DFT results

* NbIrSb [F-43m]: DFT (r2SCAN) largest atomic moment 0.69 μB, magnetisation 0.19 T, size of the spin polarisation at Fermi level 85 %, lead of parallel spins over the best other order 22 meV per magnetic atom
* AlSiY [P-6m2]: PBEsol, at 300 K with vibrations volume at 300 K with vibrations by PBEsol 19.75 Å³ per atom [experimental value: AlSiY (Cmcm): volume = 19.57 Å³/atom (diffraction)]
* BGaO4Sn [Pnma]: DFT (r2SCAN) net magnetic moment 0.00 μB per atom
* Li2SrO2 [P-3m1]: r2SCAN+rVV10 formation energy -2.35 eV per atom
* Ca2C6P [P-3m1]: r2SCAN+rVV10 volume 13.6 Å³ per atom
* Cs2SbO2(AsO4) [P21/m]: DFT (r2SCAN) net magnetic moment 0.00 μB per atom
* AuCu3-type In3Sc: DFT (r2SCAN) net magnetic moment 0.00 μB per atom
* AsNaP2Se6 [R3]: DFT (r2SCAN) density 3.96 g/cm³, energy above competing phases -22 meV/atom, cohesive energy 2.94 eV/atom
* SrAuZn [Pnma]: r2SCAN+rVV10, from the optical spectrum plasma energy of the free electrons 4.55 eV
* I2InLi3Te2 [R-3m]: DFT (r2SCAN) electronic permittivity 6.69
* SnAs2Te4 [R-3m]: DFT (r2SCAN) density 6.13 g/cm³, cohesive energy 2.62 eV/atom
* cubic potassium hexahydridosilicate [Fm-3m]: DFT (r2SCAN) net magnetic moment 0.00 μB per atom